DFT results

* K2CdO2 [I4/mmm]: PBEsol+D3 atomic volume 20.1 Å^3/atom; vs observed: K2CdO2 (Pbcn): volume = 19.20 Å³/atom (diffraction)
* rhombohedral LaAlO3 [R-3c], -3% biaxial strain in the (0001) plane: SG4 atomic volume 10.3 Å^3/atom; vs observed: unstrained LaAlO3 (R-3c): volume = 11.05 Å³/atom (diffraction)
* CuInCl₄ [I-4]: PET-OMAD-S (machine-learned potential) atomic volume 27.4 Å^3/atom
* calcium fluoride [P-62m]: LDA atomic volume 11.4 Å^3/atom; vs observed: CaF2 (Fm-3m): volume = 13.58 Å³/atom (diffraction)
* ZrAgGa₂ [P4/mmm], at 3 GPa: vdW-DF3-opt1 atomic volume 16.8 Å^3/atom
* CoIr₂ [P-3m1]: r²SCAN atomic volume 13.3 Å^3/atom
* ordered Sc₀.₅Ga₀.₅N [P2/m], +1.2% biaxial strain in the (100) plane: GGA-PBEsol atomic volume 10.5 Å^3/atom
* ordered Mg₀.₄Hg₀.₂Zn₀.₄Se [R3m], +1% uniaxial strain along [11-20]: PET-OMat-S+D3(BJ) (machine-learned potential) atomic volume 25.3 Å^3/atom